Crystal; Symmetry; Case; Method; Remark; Result; experiment
Cu2HOI; Pnma, No. 62; external pressure of 16 GPa; HSE; doubtful: the step to a band edge, which was taken from another method's bands, may not hold here; theoretical band gap 1.54 eV; -
tetragonal yttrium oxychloride; P4/nmm, No. 129; applied [001]–[100] shear of +1.12%; GW (G₀W₀@PBE); -; theoretical smallest direct gap 6.834 eV; -
InGaPAs; R3m, No. 160; -; GGA-PBEsol; -; theoretical band gap 0.31 eV; -
Cd2ZnF6; Immm, No. 71; external pressure of 6 GPa; LDA; -; volume 11.3 Å³ per atom; -
Fe2CoPd2; I4mm, No. 107; -; EAM (force field); -; "shear modulus (Hill average) 47.55 GPa; Young's modulus (Hill average) 131.1 GPa; elastic constant C11 219.8 GPa; elastic constant C12 156.2 GPa; elastic constant C13 172.3 GPa; elastic constant C33 184.1 GPa"; -
SrSn2As2; R-3m, No. 166; +0.8% isotropic strain within the (0001) plane; GGA-PBEsol; -; strain normal to the (0001) plane -0.744 %; -
half-Heusler ZrPdSn; -; -1.5% isotropic strain within the (111) plane; GGA-PBE; without LO-TO splitting; highest zone-center phonon frequency 199 cm⁻¹; -
InGa5As6; R3, No. 146; cell parameters taken from InGa5P6; GGA-PBEsol; -; "mean distance to the nearest neighbour 2.369 Å; mean distance from the As site to its 4 nearest neighbours 2.388 Å"; -
La3Ni20P6; Fm-3m; -; GGA-PBE; -; net magnetic moment 0.00 μB per atom; -
InGaSeTe; R3m, No. 160; under biaxial strain of +3% in the (0001) plane, other dimensions fixed; LDA; -; lowest optical phonon at the zone centre (negative if imaginary) 41.11 cm⁻¹; -
InAlN2; P3m1, No. 156; -; GGA-PBE; -; mean electron effective mass 0.14 electron masses; -
LaCeH6; R-3m, No. 166; -1.2% isotropic strain within the (11-20) plane; GGA-PBEsol; -; "lattice constant c 18.62 Å; density 6.015 g/cm³; mean distance to the nearest neighbour 2.288 Å; shortest distance from H to its first shell of neighbours 2.264 Å; longest distance from H to its first shell of neighbours 2.748 Å; strain normal to the (11-20) plane 0.758 %"; -
Li2MnV3O8; R3m, No. 160; cell parameters taken from Li2MnNb3O8; GGA-PBEsol; -; largest spin moment on one atom 4.241 μB; -
In2Ga3Al3N8; Pm, No. 6; -; vdW-DF-cx; -; theoretical smallest direct gap 1.421 eV; -
LiAsI4; C2/m; -; LDA; -; hole mass (harmonic mean over directions) 0.782 m_e; -
ZnCdTe2; P-4m2; +1.2% biaxial strain in the (001) plane; r²SCAN; -; volume 31.8 Å³ per atom; -
silver indium selenide (AgInSe2); R3m, No. 160; -; GGA-PBEsol; -; volume 27.5 Å³ per atom; AgInSe2 (I-42d): volume = 27.27 Å³/atom (diffraction)
rock-salt germanium monosulfide; Fm-3m, No. 225; -; LDA; -; "shear modulus (Hill average) 58.19 GPa; Young's modulus (Hill average) 138.9 GPa; elastic constant C11 210.4 GPa; elastic constant C12 8.21 GPa; elastic constant C44 39.51 GPa"; -
nickel germanide (NiGe); Pm-3m, No. 221; -; TPSS; without LO-TO splitting; highest zone-center phonon frequency 160 cm⁻¹; -
GeSi2O6; C2; +2% uniaxial strain along [100]; LDA; -; theoretical smallest direct gap 4.540 eV; -
cubic ZrO2; Fm-3m; -; GGA-PBE; -; volume 11.2 Å³ per atom; volume = 10.99 Å³/atom (diffraction)
Cd8SSe7; Pm; +2.25% shear strain between [100] and [001]; GGA-PBE; -; hole mass (harmonic mean over directions) 0.222 m_e; -
HfZrN2; C2/m; C2/m order; SevenNet-l3i5 (machine-learned potential); -; volume 12.0 Å³ per atom; -
Sn5Ge5Si2; Cm, No. 8; applied [100]–[010] shear of +1.8%; PET-OMat-S (machine-learned potential); -; "energy relative to the unstrained cell 1.058 meV/atom; shear stress 0.673 GPa"; -
SnSi4C5; I-4m2, No. 119; -; GFN1-xTB (tight binding); -; "hole mass (harmonic mean over directions) 0.791 m_e; shear modulus (Hill average) 119.7 GPa; Young's modulus (Hill average) 298.4 GPa; elastic constant C11 409.0 GPa; elastic constant C12 57.39 GPa"; -
scheelite-type silver pertechnetate; I41/a, No. 88; +2% axial strain in the [001] direction; r²SCAN; -; volume 13.6 Å³ per atom; unstrained AgTcO4 (I41/a): volume = 13.84 Å³/atom (100 K, diffraction)
La2PtO4; I4/mmm, No. 139; -; GGA-PBEsol; -; volume 14.6 Å³ per atom; -
PbSiN2; P3m1, No. 156; -1% isotropic strain within the (0001) plane; LDA; doubtful; mean electron effective mass 0.58 electron masses; -
magnesium oxide (MgO); Pm-3n, No. 223; -; GGA-PBE; -; energy relative to the wurtzite structure 63.16 meV/atom; -
hafnium germanate (HfGeO4); I-4m2, No. 119; -; HSEsol; -; theoretical smallest direct gap 4.844 eV; -
InGa6Sb7; R3m, No. 160; +2% axial strain in the [11-20] direction; PET-OMAD-S (machine-learned potential); -; "energy relative to the unstrained cell 2.266 meV/atom; uniaxial stress, positive in tension 1.241 GPa"; -
Ga3Al4P7; R3m, No. 160; ordered R3m structure with 14% unlike-atom pairs; MACE-MPA-0 (machine-learned potential); -; volume 20.8 Å³ per atom; -